Calculated properties

Q: What does DFT-HSE06 give for tetragonal ordered HgTe0.5Se0.5 [I-42d]?
A: The calculated bandgap energy is 0.0 eV.

Task: estimate the DFT-r2SCAN result for hexagonal intermetallic Mg6ZnIn [P-6m2].
Answer: calculated bandgap energy 0.0 eV

Q: What does DFT-HSE06 give for monoclinic barium rhodium iridium oxide (Ba2RhIrO6) [C2/m]?
A: The calculated bandgap energy is 0.8 eV.

Task: estimate the DFT-HSE06 result for trigonal RbLiSiH6 [P312].
Answer: calculated bandgap energy 3.1 eV

Q: What does DFT-HSE06 give for BiInS3 [P21/m]?
A: The calculated bandgap energy is 2.0 eV.
In experiments on BiInS3 (Pnma), the band gap is 1.3 eV (film, 500 nm, optical absorption).

Q: What does r2SCAN+U+rVV10 give for tetragonal sodium silver manganese iodide (NaAgMnI4) [I-4]?
A: The calculated bandgap energy is 3.0 eV.

Q: What does DFT-HSE06 give for trigonal Pu3ICl7 [P3m1]?
A: The calculated bandgap energy is 0.1 eV.

Q: What does DFT-HSE06 give for monoclinic manganese chromium selenide (MnCrSe4) [P2/m]?
A: The calculated bandgap energy is 0.0 eV.

Q: What does DFT-HSE06 give for orthorhombic barium lanthanum chromium oxide (BaLa2CrO5) [Immm]?
A: The calculated bandgap energy is 1.3 eV.

Q: What does DFT-HSE06 give for Sn21O6(OH)14Cl16 [R32]?
A: The calculated bandgap energy is 4.0 eV.

Q: What does DFT-r2SCAN give for triclinic Rb4Nb2Si8O23 [P-1]?
A: The calculated bandgap energy is 4.5 eV.

Q: What does DFT-HSE06 give for K2TiOs3O12 [C2]?
A: The calculated bandgap energy is 0.9 eV.

Q: What does r2SCAN+rVV10 give for triclinic C13H13ClN2O [P-1]?
A: The calculated bandgap energy is 2.1 eV.

Task: estimate the DFT-HSE06 result for trigonal CsPtAtO6 [P312].
Answer: calculated bandgap energy 2.1 eV

Task: estimate the DFT-HSE06 result for Ba2C2I [P-1].
Answer: calculated bandgap energy 0.0 eV

Task: estimate the DFT-r2SCAN result for rhombohedral intermetallic Y4IrAg3 [R-3m].
Answer: calculated bandgap energy 0.0 eV